We ran PET-OMat-S (machine-learned potential) on cubic Co13Sn3 [Pm-3m] and found that its min. optical phonon freq. at Γ (imag. as negative) is -91.06 cm^-1.

When monoclinic CuZr [Cm] is calculated with SevenNet-l3i5 (machine-learned potential), the average volume per atom is 17.6 A^3/atom.

When C15 NbCo2 [Fd-3m] (-1.2% uniaxial strain along [111]) is calculated with PET-MAD-S 1.6 (machine-learned potential), the strain energy is 1.721 meV/atom and the uniaxial stress σ (positive in tension) is -3.794 GPa.

When hcp Y [P63/mmc] is calculated with r²SCAN, the average volume per atom is 33.5 A^3/atom. When it is measured, the volume is 33.01 Å³/atom (diffraction).

We ran mTASK on tetragonal Ag2S4SiZn [I-4] and found that its effective mass of electrons is 0.27 m_e.

We ran r2SCAN+D3(BJ) on triclinic C28H26N4S4 [P-1] and found that its min. optical phonon freq. at Γ (imag. as negative) is 32.74 cm^-1.

When hexagonal GeMnZr [P-62m] (120° magnetically ordered state) is calculated with PBEsol, the DOS within ~0.2 eV of EF is 1.078 states/eV per atom, the maximum local spin moment is 2.195 μ_B and the E − E(FM start) is 58.05 meV per Mn atom.

When rhombohedral Al2BiGa3P4 [R3m] is calculated with rSCAN, the theoretical Eg is 0.00 eV.

When trigonal Al3O14Si2TaZn3 [P321] is calculated with PBEsol, the effective mass of electrons is 0.42 m_e.

When SnWS2Se2 [Pm] (at 4 GPa) is calculated with rVV10, the DOS within ~0.2 eV of EF is 0.246 states/eV per atom.

When Zr2TiV6Mn3 [Immm] (-1% uniaxial strain along [001]) is calculated with PBEsol, the theoretical Eg is 0.00 eV.

We ran LDA on tetragonal Ga2Ti3 [P4/mbm] (remark: without LO-TO splitting) and found that its highest Γ-point phonon frequency is 346 cm^-1.

We ran HSE12s on hexagonal PSbTi2 [P6_3/mmc] (uniaxially strained by -1% along [11-20]) and found that its average volume per atom is 17.5 A^3/atom.

We ran HSE06 on tetragonal Al4RuTi3 [P4/mmm] (cell parameters taken from RuCu3Al4) and found that its bulk modulus is 237 GPa.

When monoclinic Nb2PtS4Se2 [C2/m] ((010) biaxial strain, ε∥ = +2.4%, ε⊥ = 0) is calculated with SOGGA11, the DOS within ~0.2 eV of EF is 0.182 states/eV per atom.

We ran r²SCAN on trigonal Mg6STe5 [P3m1] and found that its strong-absorption onset (α = 10 μm⁻¹) is 4.109 eV, its 589 nm reflectivity is 16.95 %, its n at 589 nm is 2.400, its extinction coefficient at 589 nm is 0.000, its n at 193 nm is 1.929 and its extinction coefficient at 193 nm is 2.148.

We ran r2SCAN+D3(BJ) on monoclinic C18H10Br2N2O4 [P2_1/c] (pressure: 1 GPa) and found that its average volume per atom is 10.4 A^3/atom. As measured, C18H10Br2N2O4 (P21/c) at ambient pressure has a volume of 11.87 Å³/atom (293 K, diffraction).

We ran PBEsol on orthorhombic manganese diselenide (MnSe2) [Cmmm] and found that its DOS within ~0.2 eV of EF is 0.794 states/eV per atom and its maximum local spin moment is 2.392 μ_B. Experimentally, MnSe2 (cubic, Pa-3) has an ordered moment of 5 μB (for Mn, 4.2 K).

When monoclinic C10H4N4S4 [P2_1/c] (pressure: 2 GPa) is calculated with DD-RSH-CAM, the theoretical minimum direct band gap is 3.115 eV. Experimentally, C10H4N4S4 (P21/c) at ambient pressure has an optical gap of 2.61 eV (powder, diffuse reflectance).

We ran TM on tetragonal O10Sr4Zr3 [I4/mmm] (uniaxially strained by +2% along [100]) and found that its directionally averaged hole effective mass (harmonic mean) is 1.440 m_e.

We ran PET-MAD-S 1.6 (machine-learned potential) on rhombohedral Al5AsN3P [R3m] and found that its Voigt–Reuss–Hill shear modulus is 53.22 GPa, its VRH-averaged elastic modulus E is 140.5 GPa, its C11 is 192.9 GPa, its C12 is 70.21 GPa, its C13 is 96.36 GPa and its C33 is 289.4 GPa.

When PbCdSn2Se4 [P2/m] is calculated with PET-OMAD-S (machine-learned potential), the min. optical phonon freq. at Γ (imag. as negative) is 33.39 cm^-1.

When monoclinic C5OTi6 [C2/m] is calculated with r²SCAN, the DOS within ~0.4 eV of EF is 0.262 states/eV per atom.

We ran LAK on BaScAgSe3 [P21/m] (+1.6% biaxial strain in the (001) plane, other dimensions held) and found that its theoretical Eg is 1.11 eV.

When Cs2Te5 [C2/m] is calculated with HSE06, the theoretical minimum direct band gap is 1.403 eV.

We ran SevenNet-0 (machine-learned potential) on MgSnH6 [R-3] and found that its min. optical phonon freq. at Γ (imag. as negative) is 168.7 cm^-1.

When LuSiO [R-3m] (+3.38% shear strain between [11-20] and [1-100]) is calculated with HSE06, the avg. NN distance rNN is 2.254 Å, the distance from oxygen to the closest atom in its first coordination shell is 2.206 Å and the maximum first-shell O–neighbour separation r_max is 2.260 Å.

We ran MACE-MPA-0 (machine-learned potential) on Ti5C4 [I4/m] (remark: without LO-TO splitting) and found that its highest Γ-point phonon frequency is 681 cm^-1.

When cubic Au2LiMn [Fm-3m] (up-up-down-down spin configuration) is calculated with BEEF-vdW (remark: doubtful), the E − E(FM start) is 21.27 meV per Mn atom.

We ran PBEsol on BaCdZnBi2 [Cmc21] and found that its DOS within ~0.2 eV of EF is 0.261 states/eV per atom.

When cubic Ni3Ti [Fm-3m] is calculated with LDA, the min. optical phonon freq. at Γ (imag. as negative) is 166.6 cm^-1, the 589 nm reflectivity is 55.12 %, the n at 589 nm is 4.134, the extinction coefficient at 589 nm is 3.239, the n at 193 nm is 0.731 and the extinction coefficient at 193 nm is 1.652.

We ran HSE06 on monoclinic Al2As2InSb [Cm] and found that its effective mass of electrons is 0.10 m_e.